Simulation summary

zincblende Si0.5Sn0.5
functional: r2SCAN
average volume per atom: 27.4 Å3/atom

Sb2SSeTe (space group R3m), sheet, 1 layer
functional: LDA
remark: doubtful
IP: 5.94 eV

C49 hafnium digermanide
functional: MACE-MPA-0 (machine-learned potential)
ΔH_f: -0.50 eV/atom

TiSnSe2Te2 (space group Pm), neutral vacant selenium site (next to 2 Sn and 1 Ti), 24 atoms per supercell
functional: rev-vdW-DF2
density of states within about 0.4 eV of the Fermi energy: 0.523 states/eV per atom

InGaSSe (space group P63mc), sheet, 1 layer
functional: HSE06@PBE
calculated bandgap: 2.19 eV

beta-NaFeO2-type zinc germanium nitride, (010)-oriented surface, 16.2 Å thick
functional: PBE
IP: 5.98 eV

Hf2CN (space group P4/mmm)
functional: WC
S-wave velocity of the polycrystalline material: 3.883 km s⁻¹
θ_D^el: 559.6 K

Al4N3P (space group P3m1)
functional: PBEsol
a-axis lattice constant: 3.266 Å
lattice parameter c: 10.81 Å

PdAu2 (space group Cmcm), (001)-oriented surface, 8.2 Å thick
functional: PBE
remark: doubtful
density of states within about 0.2 eV of the Fermi energy: 0.415 states/eV per atom

HfPtSi2 (space group Pmn2_1), (100)-oriented surface, 8.2 Å thick
functional: PBE
calculated bandgap: 0.00 eV

AgBiCl4, 2D slab
functional: PBEsol+D3(BJ)
IP: 6.02 eV

NaCuSe (space group P4/nmm)
functional: PBEsol
a-axis lattice constant: 4.027 Å
lattice parameter c: 6.807 Å
expt.: a = 4.1, c = 6.82 Å (diffraction)

CuSn4AuBi4 (space group C2), (100)-oriented surface, 13.2 Å thick
functional: PBE+D3(BJ)
density of states within about 0.2 eV of the Fermi energy: 0.450 states/eV per atom

Lu2TaNbO8 (space group P2)
functional: MACE-MPA-0 (machine-learned potential)
bulk modulus K: 121 GPa

BiSbSTe2 (space group R3m), 2D slab, 1-layer
functional: PBE+D3(BJ)
ΔH_f: -0.19 eV/atom

Sc2Ge2Te5 (space group P-3m1), neutral Ge-on-Sc antisite, 36-atom cell
functional: LDA
calculated maximum bandgap in the neighbourhood of the Fermi energy: 0.642 eV
calculated highest occupied to lowest unoccupied eigenvalue gap: 0.000 eV

Zr4MoC5 (space group R-3m), neutral vacant carbon site (site 3 of 3), 30-atom simulation cell, with respect to the elemental phases
functional: r2SCAN
remark: doubtful: it includes the strain energy of another functional's geometry
E_form: -0.55 eV

In2GaAsP2 (space group Cc), (010)-oriented surface, 12.3 Å thick
functional: HSEsol
calculated bandgap: 1.68 eV

ordered Mg0.5Zn0.5O (space group P4/mmm), (110)-oriented surface, 4.3 Å thick
functional: LDA
EA: 3.58 eV

In3Al5GaN9 (space group P3), far pair
functional: PW91
remark: doubtful: it includes the strain energy of another functional's geometry
energy change ΔE on forming the pair from isolated defects: 0.010 eV

WSSe, neutral vacant tungsten site in a sheet, 36-atom simulation cell, with respect to the elemental phases
functional: MACE-MPA-0+D3(BJ) (machine-learned potential)
E_form: 3.37 eV

LaRu3C2 (space group P6/mmm), neutral O interstitial, 36-atom cell, from the pure elements
functional: PBE
E_form: 0.17 eV

Laves phase CsBi2 (space group Fd-3m)
functional: r2SCAN+D3(BJ)
remark: doubtful
density of states within about 0.4 eV of the Fermi energy: 0.330 states/eV per atom

TiV7Al4C4 (space group Pm), niobium-on-vanadium substitution (site 7 of 7), x_Nb = 14.3%
functional: r2SCAN
a-axis lattice constant: 5.072 Å
lattice constant b: 2.933 Å
lattice parameter c: 13.33 Å
avg. dopant–NN distance (3 neighbors): 2.147 Å
relative change in volume per atom: 3.055 %

SiGe5C6 (space group P31m)
functional: LDA
orientationally averaged effective hole mass (harmonic average): 0.515 mₑ
energy relative to the composition-weighted average of SiC and GeC in their P63mc forms: 0.639 meV/atom

cubic rubidium calcium fluoride
functional: r2SCAN
a-axis lattice constant: 4.459 Å
expt.: a = 4.452 Å

ferroelectric sodium nitrite, (010)-oriented surface, 5.4 Å thick
functional: LAK
EA: 3.79 eV

Ge2N2O (space group Cmc2_1), (010)-oriented surface, 8.8 Å thick
functional: HSE06@PBE
calculated bandgap: 2.91 eV

In (space group I4/mmm), (001) surface, 6.9 Å film
functional: MACE-MPA-0 (machine-learned potential)
remark: doubtful
surface formation energy: 0.36 J/m²
expt.: In (I4/mmm): mean surface energy = 0.63 J/m² (generally measured just below melting point)

Cd3SSe2 (space group R3)
functional: r2SCAN
calculated maximum bandgap in the neighbourhood of the Fermi energy: 1.187 eV
calculated highest occupied to lowest unoccupied eigenvalue gap: 1.187 eV

ordered NiGe0.5Si0.5 (space group P2_1/m), (010)-oriented surface, 5.1 Å thick
functional: LDA
density of states within about 0.2 eV of the Fermi energy: 0.464 states/eV per atom

YRh2Si2 (space group I4/mmm), cobalt-on-rhodium substitution, 1 of 10 replaced
functional: MACE-MPA-0 (machine-learned potential)
energy of substitution: 0.86 eV